We ran PBEsol+DMFT on Co7Fe3 (space group P-6m2) and found that its largest lasting moment of a d shell in the paramagnet is 0.842 μB and its largest instantaneous moment of a d shell is 2.004 μB.
When BiScTe3 (space group R3m) is calculated with SOGGA (remark: doubtful: it includes the strain energy of another functional's geometry), the energy of formation is -0.67 eV/atom.
We ran HSE06 on Be2CdSe3 (space group Fdd2) and found that its computed smallest direct gap is 3.399 eV.
When the (001) facet of PbCaBa (space group P4/nmm) (8.4 Å thick film) is calculated with N12-SX, the computed smallest direct gap is 0.520 eV.
When the Cr_Co defect in CaF2-type CoSi2 (1 out of 8) is calculated with LDA, the density of states within about 0.4 eV of the Fermi level is 0.380 states/eV per atom.
We ran r2SCAN on a neutral Ti vacancy (next to 3 C and 3 N) in Ti3Cr2C2N3 (space group R-3m) (40-atom cell) and found that its density of states within about 0.4 eV of the Fermi level is 0.338 states/eV per atom, its spin polarisation near the Fermi level is 42.94 %, its net spin moment of the cell is 20.02 μB and its largest spin moment on one atom is 2.377 μB.
When the neutral Ti_Ta defect in Pt2Co4TaTi (space group Pmm2) (32-atom supercell) is calculated with r2SCAN+rVV10 (remark: doubtful), the density of states within about 0.4 eV of the Fermi level is 0.497 states/eV per atom, the spin polarisation near the Fermi level is -75.95 %, the net spin moment of the cell is 11.99 μB and the largest spin moment on one atom is 1.447 μB.
We ran PET-OMat-S (machine-learned potential) on the neutral v_Se defect in Bi2PtSe (space group R-3m) (vs. pure elements, 28 atoms/cell) and found that its defect formation energy is 0.71 eV.
We ran DD-r2SCANH on Ni substituting for Sn in rutile SnO2 (space group P42/mnm) (1 in 8) and found that its computed gap between filled and empty levels is 2.275 eV.
We ran r2SCAN on the Zn_Si defect in SnPd5Si (space group P4/mmm) (1 out of 4) and found that its density of states within about 0.4 eV of the Fermi level is 0.252 states/eV per atom.
We ran r2SCAN on the neutral v_Se defect (site 4 of 4) in Mo2WNbSe8 (space group Imm2) (vs. pure elements, 24 atoms/cell) (remark: doubtful: it includes the strain energy of another functional's geometry) and found that its defect formation energy is 2.77 eV.
We ran vdW-DF2 on a 2D form of ordered W0.4Mo0.6SSe (space group Cm) (2 layers thick) (remark: doubtful) and found that its ionization energy is 5.67 eV.
When the Zr_Ni defect in Al2NiO4 (space group I41/amd) (1 out of 4) is calculated with r2SCAN (remark: doubtful: the cells may be in different spin or electronic states, so their differences needn't come from the stated change), the substitution energy is -4.26 eV.
When the Sb_Mg defect in MgCs3H5 (space group I4/mcm) (1 out of 4) is calculated with HSE06, the computed widest gap near the Fermi level is 1.390 eV, the computed gap between filled and empty levels is 1.020 eV, the net spin moment of the cell is 1 μB and the largest spin moment on one atom is 0.287 μB.
We ran r2SCAN on a neutral Ca interstitial in CaLaPt4Sn2 (space group P-6m2) (32-atom cell) and found that its largest shift of a host atom is 0.629 Å.
We ran r2SCAN on SnAg6Au5 (space group Immm) and found that its volume is 17.8 Å³/atom.
When the neutral v_As defect (site 2 of 4) in ordered Ga0.625Al0.375As0.5Sb0.5 (space group Cm) (vs. pure elements, 32 atoms/cell) is calculated with r2SCAN (remark: doubtful), the defect formation energy is 3.45 eV.
When Pt6Y2Si (space group R-3m) is calculated with PET-MAD-S 1.6 (machine-learned potential), the elastic constant C44 is 43.18 GPa, the Poisson's ratio (Hill average) is 0.366, the longitudinal speed of sound in a polycrystal is 3.924 km/s, the transverse speed of sound in a polycrystal is 1.805 km/s and the elastic Debye temperature is 232.1 K.
We ran PBEsol+DMFT on the Zn_Co defect in CoSi4 (space group I4/mmm) (1 out of 5) and found that its largest lasting moment of a d shell in the paramagnet is 0.089 μB and its largest instantaneous moment of a d shell is 1.292 μB.
When GaCdZn (space group P4/nmm) is calculated with LDA, the density of states within about 0.4 eV of the Fermi level is 0.343 states/eV per atom.
When NbTi4Zr2N7 (space group R-3m) is calculated with HISS, the density of states within about 0.4 eV of the Fermi level is 0.315 states/eV per atom.
Experiment gives undoped Bi0.5Y0.5VO4 (alloy, I41/amd) a band gap of 2.7 eV (diffuse reflectance onset). We ran r2SCAN+D3(BJ) on the H_O defect (site 2 of 2) in V2BiYO8 (space group I-4m2) (dopant: H, 12.5%) (remark: doubtful) and found that its computed widest gap near the Fermi level is 1.950 eV.
When a (100) film of CsCdAs (about 9 Å thick (on the ordered crystal's own axes), with P for the outermost As) is calculated with HSE06, the computed band gap is 1.04 eV.
When the (001) facet of Zn5Rh6B (space group Immm) (6.1 Å thick film) is calculated with AM05 (remark: doubtful), the work function is 4.38 eV.
We ran r2SCAN on W2S3 (space group P21/m) and found that its density of states within about 0.4 eV of the Fermi level is 0.332 states/eV per atom.
When the Ga_Zn defect (next to 2 Cu and 10 Zn) in Zn8Cu (space group I4/mmm) (1 out of 24) is calculated with PBEsol, the substitution energy is 0.13 eV.
We ran PBEsol on the neutral S_Si defect in a sheet of SiS (48-atom supercell) and found that its computed widest gap near the Fermi level is 0.259 eV and its computed gap between filled and empty levels is 0.000 eV.
When the (10-10) surface of ZnPbF6 (space group R-3) (7.6 Å film) is calculated with PBEsol, the electron affinity is 7.80 eV.
We ran HSE06 on the (001) facet of Sn2Ag2Ba3 (space group C2/m) (7.8 Å thick film) and found that its computed band gap is 0.00 eV.
We ran PBEsol+SOC on the (0001) facet of Co3Rh (space group P63/mmc) (4.1 Å thick film) and found that its density of states within about 0.2 eV of the Fermi level is 0.898 states/eV per atom, its largest spin moment on one atom is 1.838 μB and its largest orbital moment on one atom, in size is 0.092 μB.
When the neutral v_Te defect in a sheet of InTe (In-rich limit, 36-atom supercell) is calculated with SCAN (remark: doubtful: it includes the strain energy of another functional's geometry), the defect formation energy is 1.56 eV.
We ran rVV10 on GaMgAs (space group C2) and found that its energy of formation is -0.32 eV/atom.